Computed values

With SevenNet-0+D3(BJ) (machine-learned potential), we obtain for Ag2Au2Br3Cl5 (P1) a shear modulus (Hill average) of 3.51 GPa, a Young's modulus (Hill average) of 9.63 GPa, a highest zone-centre vibration of the computed cell of 299.1 cm⁻¹, an energy of mixing from AgAuCl4 and AgAuBr4 in the C2/c structure of 0.282 meV/atom and a Poisson's ratio (Hill average) of 0.371.

With PET-OMAD-S (machine-learned potential), we obtain for Na2LiWO3F3 (#146) a shear modulus (Hill average) of 23.91 GPa, a Young's modulus (Hill average) of 61.62 GPa, an elastic constant C11 of 84.24 GPa, an elastic constant C12 of 31.66 GPa, an elastic constant C13 of 30.52 GPa and an elastic constant C33 of 82.75 GPa.

Calculations on MgVO2 (C2/m) (-1% uniaxial strain along [100]) with HSE yield a highest zone-centre vibration of the computed cell of 581.7 cm⁻¹, a largest spin moment on one atom of 2.336 μB, an energy relative to the unstrained cell of 0.809 meV/atom and a uniaxial stress, positive in tension of -2.692 GPa.

With GGA-PBEsol, we obtain for HgGa2S2Se2 (C2) (+4.5% shear strain between [100] and [010]) a computed band gap of 1.1 eV.

With MACE-MPA-0 (machine-learned potential), we obtain for KNaLiP (#160) an elastic constant C44 of 7.56 GPa, a Poisson's ratio (Hill average) of 0.253, a longitudinal speed of sound in a polycrystal of 4.796 km/s, a transverse speed of sound in a polycrystal of 2.757 km/s and an elastic Debye temperature of 305.2 K.

Calculations on CoRhSi4 (P4/mmm) with HSE yield a computed band gap of 0.0 eV.

With TM, we obtain for YHfTaO6 (P42nm) (remark: doubtful: it includes the strain energy of another functional's geometry) a formation energy of -3.4 eV per atom.

Calculations on Sb2CrO2Se3 (#139) with HISS yield a density of states within about 0.2 eV of the Fermi level of 0.360 states/eV per atom, a spin polarisation near the Fermi level of 23.55 % and a largest spin moment on one atom of 3.196 μB.

Calculations on CsSrP (P4/nmm) with LDA yield a mean electron effective mass of 0.24 electron masses.

With MACE-MPA-0 (machine-learned potential), we obtain for K2Rb2SeTe (#160) a shear modulus (Hill average) of 6.72 GPa, a Young's modulus (Hill average) of 17.20 GPa, a highest zone-centre vibration of the computed cell of 107.3 cm⁻¹, an energy of mixing from Rb4SeTe and K4SeTe in the R-3m structure of 6.427 meV/atom, a Poisson's ratio (Hill average) of 0.279 and a longitudinal speed of sound in a polycrystal of 2.831 km/s.

With r2SCAN+D3(BJ), we obtain for MgLaAg2Hg2 (#164) a formation energy of -0.3 eV per atom.

With r2SCAN+SOC, we obtain for rocksalt gallium telluride (#225) a density of states within about 0.2 eV of the Fermi level of 0.407 states/eV per atom and a mean Fermi velocity of 11.08 10⁵ m/s.

With GGA-PBEsol, we obtain for TiGe3N4O2 (#1) a computed band gap of 2.9 eV.

With HSE, we obtain for SiGeO4 (#1) (+0.5% biaxial strain in the (100) plane) a computed band gap of 6.4 eV.

With LDA, we obtain for Cs2SeF2Br4 (I4/mmm) a formation energy of -1.6 eV per atom.

With HSE12+SOC, we obtain for Ti3WC4 (#166) a volume of 10 Å³ per atom.

Calculations on Na2InSbIBr5 (P1) with r²SCAN yield a lowest optical phonon at the zone centre (negative if imaginary) of 29.01 cm⁻¹, a mean electronic relative permittivity of 4.532 and a long-wavelength refractive index (mean over directions) of 2.129.

With Stillinger-Weber (force field), we obtain for Hg3SSe2 (#36) a shear modulus (Hill average) of 20.47 GPa, a Young's modulus (Hill average) of 54.81 GPa, a Poisson's ratio (Hill average) of 0.339, a longitudinal speed of sound in a polycrystal of 3.222 km/s, a transverse speed of sound in a polycrystal of 1.591 km/s and an elastic Debye temperature of 177.1 K.

With GGA-PBEsol, we obtain for MgZn2Te3 (Imm2) a formation energy of -0.5 eV per atom.

Calculations on Sc3InN4 (#123) with r²SCAN yield a lattice constant a of 3.213 Å, a lattice constant c of 9.138 Å, a density of 5.380 g/cm³, a mean distance to the nearest neighbour of 2.244 Å, a shortest distance from Sc to its first shell of neighbours of 2.216 Å and a longest distance from Sc to its first shell of neighbours of 2.315 Å.

Calculations on Sr2OI2 (#72) (+1% biaxial strain in the (100) plane) with GGA-PBEsol yield a volume of 31 Å³ per atom. In experiments on unstrained Sr2OI2 (Ibam), the volume is 31.09 Å³/atom (173 K, diffraction).

Calculations on Ga2AlP2As (#44) with PET-OMAD-S (machine-learned potential) (remark: without LO-TO splitting) yield a highest zone-center phonon frequency of 419 cm⁻¹.

With r²SCAN, we obtain for Ru2Ga3 (#139) (on the lattice of Ru2Al3) a density of states within about 0.2 eV of the Fermi level of 0.378 states/eV per atom, a Drude plasma energy (mean over directions) of 4.465 eV, a Drude plasma energy (in the basal plane) of 4.837 eV, a Drude plasma energy (along c) of 3.611 eV, a resistivity times mean free path, ρλ (mean over directions) of 14.14 10⁻¹⁶ Ω m² and a resistivity times mean free path, ρλ (in the basal plane) of 12.34 10⁻¹⁶ Ω m².

With optB88-vdW, we obtain for HfZrSe2Te2 (#164) (-0.5% biaxial strain in the (0001) plane) a volume of 28 Å³ per atom.